Simulation summary

According to r2SCAN+rVV10, Sc2Te2Se (space group R-3m) has a shear modulus of 22 GPa and a Young's modulus E of 55 GPa.
At the r2SCAN level, GaMgY (space group P63/mmc) (remark: the magnetic order is undecided) shows a net spin moment of 0.1 μB per atom.
At the r2SCAN level, PrNiGe (space group Pnma) shows a minimum over directions of the r2SCAN phonon-limited resistivity ρ at 300 K of 98.52 μΩ-cm.
At the r2SCAN+D4, with independent particles level, Hf4AsN4Br2 (space group R3m) shows an imaginary part of the film's refractive index at 248 nm of 1.43 and a thin-film refractive index (n) at λ = 248 nm of 2.82.
According to r2SCAN, Al2NdC2 (space group P-3m1) has a shear modulus of 122 GPa and a Young's modulus E of 288 GPa.
At the r2SCAN level, Pd5ScAs (space group P4/mmm) shows a ΔHf of -0.7 eV per atom.
According to Boltzmann transport with scattering in proportion to the density of states (r2SCAN's bands fitted to HSE06's, with spin-orbit coupling), ZnSb2 (space group P41212) (temperature: 600, bands: hse06, doping: 19) has a Seebeck coefficient α at 600 K for 10¹⁹ cm⁻³ electron doping with relaxation time τ ∝ 1/DOS of -380 μV K⁻¹ and a thermoelectric power for 10¹⁹ holes/cm³ at 600 K in the DOS scattering model of 281 μV K⁻¹.
At the HSE06 level, Nb3NiBiPb3O13 (space group P31) shows a calculated energy band gap of 2.2 eV.
According to r2SCAN+rVV10, for the best-conducting or the mean polarisation, ordered CuSe0.75S0.25 (space group P63/mmc) (wavelength: 1064, thickness: 10) has a lowest plasmon energy for the most conductive or the average polarisation of 1.61 eV.
At the perturbation theory (r2SCAN) level, Sb2Te3 (space group P-3m1) (temperature: 300, bands: hse06, carriers: holes, doping: 19) shows a high-frequency dielectric constant used as input to AMSET of 29.4.
At the r2SCAN, quasi-harmonic to first order level, BeLi6O4 (space group Pmmn) shows a direction-averaged linear expansion coefficient αL(300 K) computed with the r2SCAN functional of 17.1 10⁻⁶/K, an average Grüneisen parameter at 300 K (r2SCAN) of 1.26 and an αV BT (300 K, r²SCAN) of 4.22 MPa/K.
At the r2SCAN+U level, MnZn3O4 (space group P3m1) shows a shear modulus of 37 GPa and a Young's modulus E of 101 GPa.
At the r2SCAN+rVV10 level, TlHoS2 (space group R-3m) shows a ρ of 7.08 g/cm3 and an energy relative to competing phases of -41 meV atom⁻¹.
According to HSE06+D3, 2H-CrS2 has a ΔHf of -0.6 eV per atom.
According to r2SCAN+U, delafossite GaCuO2 has a net spin moment of 0.0 μB per atom.
According to PBEsol, Ga2PdLi (space group Fm-3m) has a 300 K nanowire resistivity for a square cross section 8 nm on a side of 20.6 μΩ-cm.
According to Boltzmann equation in r2SCAN+U, with K's mass set to 10, CuKO2 (space group Cmcm) (temperature: 300, mass of: K, mass: 10.0) has an average lattice thermal conductivity at 300 K (BTE, r2SCAN+U) with the atomic mass of one element changed of 8.40 W/m·K, a largest eigenvalue of the κl tensor at 300 K (Peierls–Boltzmann equation, r2SCAN+U, mass of one species rescaled) of 18.56 W/m·K, a κ_lat along the lowest-conductivity axis (T = 300 K, BTE, r²SCAN+U, mass of one atomic species changed) of 2.46 W/m·K, a ratio of κph in the most conductive direction to that in the least conductive at 300 K with one element assigned a different mass (BTE, r2SCAN with Hubbard U) of 7.56, a mean lattice thermal conductivity κl at 300 K with all elements monoisotopic and one assigned a different mass (Boltzmann transport, r2SCAN with a Hubbard U) of 8.46 W/m·K and a mean phonon Γ/ω at 300 K (r2SCAN+U BTE, atomic mass of one species altered) of 3.02 %.
At the r2SCAN+rVV10 level, In3CdAsSe4 (space group P3m1) shows a calculated energy band gap of 0.0 eV.
At the HSE06 level, Mn2GeO6 (space group P42/mnm) shows a largest site-resolved magnetic moment of 2.55 μB, a μ0M of 0.00 T and a ferromagnetic stabilization energy relative to the lowest competing magnetic order of -18 meV per magnetic atom.
According to r2SCAN with the coupling to phonons, Al2Mo3Ge4 (space group C222) has a r2SCAN Sommerfeld coefficient of 17.07 mJ/(mol K²).
According to r2SCAN, the Nb3C(031) surface (space group Pmmn) has a work function Φ of 3.8 eV.
According to r2SCAN, NaBiSiS4 (space group P4/nnc) has a ΔHf of -0.8 eV per atom.
According to HSE06, orthorhombic Ga2Se3 (space group Imm2) has a calculated energy band gap of 1.5 eV. As measured, Ga2Se3 (phase not stated) has a band gap of 2.0 eV.
At the r2SCAN+U level, clinopyroxene MnCaSi2O6 shows a bulk elastic modulus of 107 GPa. Experiment gives MnCaSi2O6 (C2/c) a bulk modulus of 97.3 GPa (single crystal, high-pressure single-crystal X-ray diffraction).